When Na2Zn3Te4 (space group Ibam) is calculated with DFT-HSE06, the calculated smallest direct band-gap energy Eg,dir is 1.86 eV. We ran r2SCAN+rVV10 on EuGaF5 (space group P2_1) and found that its mean atomic volume is 12.5 A^3/atom. When CaZn2P2 (space group P-3m1) is calculated with DFT-r2SCAN, the shear modulus of elasticity is 50 GPa and the E is 123 GPa. When chloryl fluoride (space group Cm) is calculated with r2SCAN+rVV10, the mean atomic volume is 15.9 A^3/atom. When monoclinic Cu2SiS3 (space group Cc) is calculated with DFT-HSE06, the calculated smallest direct band-gap energy Eg,dir is 2.52 eV, the volumetric mass density is 3.90 g/cm3 and the energy relative to competing phases is -32 meV/atom. Experimentally, it has a band gap of 2.56 eV (powder) and a density of 3.63 g/cm³ (low-temperature). When Rb3TlSn4 (space group Ama2) is calculated with DFT-PBE, the total magnetic moment per atom is 0.00 μ_B/atom. When Sr2InTaO6 (space group R-3) is calculated with DFT-r2SCAN, the mean atomic volume is 13.4 A^3/atom. As measured, Sr2InTaO6 (C2/m) has a volume of 13.61 Å³/atom (diffraction). When strontium chromate(VI) (space group I4_1/a) is calculated with DFT-PBE, the volumetric mass density is 3.93 g/cm3, the energy relative to competing phases is 25 meV/atom and the cohesion energy is 5.44 eV/atom. Experimentally, SrCrO4 (monoclinic, P21/c) has a density of 3.895 g/cm³ (288 K). When ordered Sr0.5Ca0.5Mn2N2 (space group P-3m1) is calculated with r2SCAN+rVV10, the formation energy from the elements is -0.74 eV/atom. When Hg8O5Br2 (space group P1) is calculated with r2SCAN+rVV10, the calculated smallest direct band-gap energy Eg,dir is 1.57 eV. When KB2H7 (space group Imm2) is calculated with DFT-r2SCAN, the ε∞ (r2SCAN) is 2.15. We ran r2SCAN+D4 on Si5N2S2Cl10 (space group P1) and found that its mean atomic volume is 26.3 A^3/atom. When Sr6Lu17AuO32 (space group Pm) is calculated with DFT-HSE06, the volumetric mass density is 9.03 g/cm3 and the energy relative to competing phases is 63 meV/atom. We ran DFT-PBE on Gd2GaAsS2 (space group P-3m1) and found that its volumetric mass density is 5.76 g/cm3, its energy relative to competing phases is 125 meV/atom and its cohesion energy is 4.60 eV/atom. We ran DFT-r2SCAN on Pm2Ac3AsS3 (space group P3m1) and found that its formation energy from the elements is -1.92 eV/atom. When Ac2MgVO6 (space group Pmna) is calculated with PBE+U, the maximum atomic magnetic moment μ_max is 0.76 μ_B, the spontaneous magnetization is 0.00 T and the magnetic energy difference ΔE = E_other − EFM (lowest-energy other order) is -36 meV per magnetic atom.